## RbRhO2 (No. 166)
DFT (PBEsol) results
lowest ω_opt(Γ) (< 0 if imaginary): 99.94 cm^-1

## Ga4AlP3As2 (No. 160), (10-10) plane strained biaxially by -1.5%
r2SCAN meta-GGA results
average volume per atom: 20.8 Å^3/atom

## Ba2CoGa (No. 160), +1% strain applied along the [11-20] axis
HSE06 hybrid DFT results
average volume per atom: 35.7 Å^3/atom

## A15 Mo3Pt (No. 223)
optB86b-vdW results
average volume per atom: 15.5 Å^3/atom
measured: volume = 15.50 Å³/atom (diffraction)

## Cs2CaCd2Te4 (C2/m)
DFT (PBEsol) results
remark: doubtful
m_e*: 0.40 m_e

## RuPb2 (No. 140), under an applied pressure of 4.5 GPa
PBEsol+DMFT results
theoretical E_gap: 0.00 eV

## BaAuSn (No. 187)
HSE06 hybrid DFT results
near-Fermi-level density of states (DOS, window half-width ≈ 0.2 eV): 0.500 states/eV per atom
average v_F: 5.631 10⁵ m/s

## Ti2TaC3 (No. 164)
MS0 results
average volume per atom: 10.5 Å^3/atom

## ReAlB4 (No. 191)
r2SCAN meta-GGA results
lowest ω_opt(Γ) (< 0 if imaginary): -82.01 cm^-1

## VBiO5 (No. 15), (001) plane strained biaxially by -0.75%
HSE06 hybrid DFT results
theoretical E_gap: 2.24 eV

## CsK2InCl6 (R3), -1% biaxial strain in the (0001) plane
PET-MAD-S 1.6+D3(BJ) (machine-learned potential) results
average volume per atom: 33.3 Å^3/atom

## B4PAsSb2 (No. 25)
r2SCAN+D3(BJ) results
average volume per atom: 15.0 Å^3/atom

## AlB4N4P (R3m), +1.2% shear strain between [11-20] and [1-100]
HISS results
remark: doubtful
theoretical minimum vertical band gap: 2.937 eV

## Rb2OsO2F4 (C2/m), +1.5% shear strain between [010] and [100]
r2SCAN meta-GGA results
theoretical minimum vertical band gap: 1.658 eV

## AgAl2B6 (P6/mmm)
HSE06 hybrid DFT results
near-Fermi-level density of states (DOS, window half-width ≈ 0.2 eV): 0.130 states/eV per atom

## Sr2LuWO6 (No. 12), shear strain of +4.5% between the [100] and [010] directions
r2SCAN meta-GGA results
remark: without LO-TO splitting
ω_max(Γ): 810 cm^-1

## Ti4Zn (No. 139)
HSEsol results
remark: doubtful: it relaxed to a cell whose proportions differ from the given one's by over 8%
theoretical E_gap: 0.00 eV

## BeCuGaSe3 (No. 8)
DFT (PBEsol) results
remark: doubtful
ε(0): 11.4

## MoNiAl2 (No. 225), (001) biaxial strain, ε_∥ = +3%, ε_⊥ = 0
HSE03 results
remark: without LO-TO splitting
ω_max(Γ): 299 cm^-1

## InO (I4/mmm)
DFT (PBEsol) results
Voigt–Reuss–Hill shear modulus: 24.03 GPa
Young's modulus (Voigt–Reuss–Hill average): 66.33 GPa
elastic stiffness c11: 111.5 GPa
elastic stiffness c12: 104.4 GPa
elastic stiffness c13: 56.87 GPa

## Ba2Mg (No. 139)
HSE06 hybrid DFT results
bulk modulus B_0: 12 GPa

## VSi (No. 62)
PET-OMAD-S (machine-learned potential) results
lowest ω_opt(Γ) (< 0 if imaginary): 208.3 cm^-1

## Co4Ni4AsP3 (No. 107)
PBEsol+DMFT results
largest screened d-shell local moment in the paramagnetic phase: 0.058 Bohr magnetons
maximum short-time (τ = 0) d-shell moment: 1.361 Bohr magnetons
quasiparticle mass enhancement 1/Z: 1.351

## Cs2HgGeSe4 (No. 121), -3.6% strain applied along the [110] axis
HLE17 results
theoretical E_gap: 2.09 eV

## epsilon-Hf3N2
DFT (PBEsol) results
remark: doubtful: two programs disagree under PBEsol
formation energy from the elements: -1.57 eV/atom

## ScCd3AlO6 (R3m), at 4 GPa
optB88-vdW results
theoretical minimum vertical band gap: 0.887 eV

## MoW3O12 (No. 6), (001) plane strained biaxially by +1.6%
optB86b-vdW results
theoretical minimum vertical band gap: 0.745 eV

## Ba2Cu3AgO4 (No. 12), +1% strain applied along the [010] axis
DFT (PBEsol) results
theoretical minimum vertical band gap: 1.408 eV

## LiF2 (P-1)
r2SCAN50 results
theoretical E_gap: 8.48 eV

## TiPt2 (No. 71)
DFT (PBEsol) results
lowest ω_opt(Γ) (< 0 if imaginary): 91.05 cm^-1

## CaZr2Ni2 (No. 139)
HISS results
lowest ω_opt(Γ) (< 0 if imaginary): 122.9 cm^-1

## Ba2Y2O5 (No. 12)
DFT (PBEsol) results
θ_D^el: 356.9 K